Computed values

Within LDA, ordered Ga0.4Al0.6P(010) (Cm) (3.9 Å thin film) is found to have a theoretical VBM–CBM gap of 2.09 eV.
Al4BSb2As3 (Imm2) was studied in PBE0@PBE, where its theoretical VBM–CBM gap equals 1.46 eV.
The (10-11) surface of CaMg2Sb2 (P-3m1) (14.2 Å film) was studied in rSCAN, where its theoretical VBM–CBM gap equals 1.17 eV.
Within r2SCAN+rVV10, 10H-PbI2 is found to have a theoretical VBM–CBM gap of 2.60 eV. Measurements on PbI2 (P-3m1) find a band gap of 2.5 eV.
Within PBE, CdZn2S3 (I-4m2) is found to have a theoretical VBM–CBM gap of 1.53 eV.
YPb3(111) (Pm-3m) (8.5 Å thin film) was studied in PBE, where its theoretical VBM–CBM gap equals 0.00 eV. As measured, bulk YPb3 (L1_2, Pm-3m) has a band gap of 0 eV (a metal, no gap).
The (010) surface of Sc3InN4 (C2/m) (6.5 Å film) was studied in PBE, where its theoretical VBM–CBM gap equals 0.97 eV.
Within PBE, a 2D slab of CdTeMoO6 (P-42_1m) (1-layer) is found to have a theoretical VBM–CBM gap of 3.29 eV. As measured, bulk CdTeMoO6 (tetragonal, P-421m) has a band gap of 3.59 eV.
Within PBE, delafossite AgCrO2 (R-3m) (remark: not the ground state) is found to have a theoretical VBM–CBM gap of 0.44 eV. Experimentally, it has a band gap of 1.68 eV.
Within LDA, B2 FeCo(110) (Pm-3m) (4.0 Å thin film) is found to have a theoretical VBM–CBM gap of 0.00 eV. Experimentally, bulk FeCo (phase not stated) has a band gap of 0 eV (metallic, no gap).
Within GLLB-SC, BeTe (F-43m) is found to have a theoretical VBM–CBM gap of 3.07 eV. Experiment gives it a band gap of 2.7 eV (zincblende).
Within PBE, GaAlNAs(11-20) (P3m1) (7.1 Å thin film) is found to have a theoretical VBM–CBM gap of 0.86 eV.
The (100) surface of SnSiO4 (P-421m) (4.5 Å film) was studied in GLLB-SC, where its theoretical VBM–CBM gap equals 5.29 eV.
A 2D slab of stibnite Sb2S3 (Pnma) (thickness of 2 layers) was studied in HSE06@PBE, where its theoretical VBM–CBM gap equals 1.96 eV. Experimentally, bulk Sb2S3 (orthorhombic stibnite, Pnma) has a band gap of 1.7 eV (single crystal, optical absorption).
Within r²SCAN, GaAl2PAs2 (Cm) is found to have a theoretical VBM–CBM gap of 1.76 eV.
MgGeN2(11-20) (P3m1) (6.4 Å thin film) was studied in PBE0@PBE, where its theoretical VBM–CBM gap equals 3.06 eV. In experiments on MgGeN2 (Pna21), the band gap is 4.28 eV (film, optical transmittance).
ordered Mg0.5Zn0.5S0.5Se0.5(11-20) (R3m) (6.0 Å thin film) was studied in r²SCAN, where its theoretical VBM–CBM gap equals 3.03 eV.
cristobalite-like GeSe2 (I-42d) was studied in PBE, where its theoretical VBM–CBM gap equals 1.38 eV. As measured, GeSe2 (amorphous) has an optical gap of 2.24 eV (298 K, approximate).
The (11-20) surface of MgMnMo2N4 (P-3m1) (7.1 Å film) was studied in r²SCAN, where its theoretical VBM–CBM gap equals 0.00 eV.
Within LDA, HfWCN (P3m1) is found to have a theoretical VBM–CBM gap of 0.00 eV.
Within PBEsol, Ta2NbCN2(010) (Amm2) (9.2 Å thin film) is found to have a theoretical VBM–CBM gap of 0.00 eV.
Mg2SSe (P-4m2) was studied in HSE06, where its theoretical VBM–CBM gap equals 3.85 eV.
LiInO2 (I41/amd) was studied in HSE06@PBE, where its theoretical VBM–CBM gap equals 3.32 eV. In the lab, it shows a band gap of 4.0 eV (tetragonal, powder, UV-vis diffuse reflectance).
A (110) thin film of Cr2Al (ca. 8 Å thick, outermost aluminum exchanged for magnesium) was studied in PBEsol, where its theoretical VBM–CBM gap equals 0.00 eV.
In4Te2SeS (Pm) was studied in HSE06@PBE, where its theoretical VBM–CBM gap equals 0.78 eV.
Within WC, the (010) surface of In2GaP3 (Imm2) (12.1 Å film) is found to have a theoretical VBM–CBM gap of 1.10 eV.
Within PBEsol, Li4GeO4 (Cmcm) is found to have a theoretical VBM–CBM gap of 4.05 eV.
A 2D slab of TaSnSe4 (P2/m) (thickness of 2 layers) was studied in vdW-DF-C09, where its theoretical VBM–CBM gap equals 0.00 eV.
Within r²SCAN, the (10-10) surface of 2H-SiC (P63mc) (5.4 Å film, hydrogen-capped) is found to have a theoretical VBM–CBM gap of 3.85 eV. Measurements on bulk SiC (2H, P63mc) find a band gap of 3.3 eV (298 K, indirect, approximate).
ScGaAl2P4(110) (P4/mmm) (10.3 Å thin film) was studied in WC, where its theoretical VBM–CBM gap equals 0.00 eV.
A (11-20) thin film of MgLu (ca. 10 Å thick, outermost lutetium exchanged for yttrium) was studied in PBE, where its theoretical VBM–CBM gap equals 0.00 eV.
A 2D slab of GeTe (Ibam) (thickness of 2 layers) was studied in HSE06 (remark: doubtful: the step to a band edge, which was taken from another method's bands, may not hold here), where its theoretical VBM–CBM gap equals 0.51 eV. Measurements on bulk GeTe (R3m) find an optical gap of 0.8 eV (crystalline, approximate absorption edge, probably Burstein-shifted above the true gap).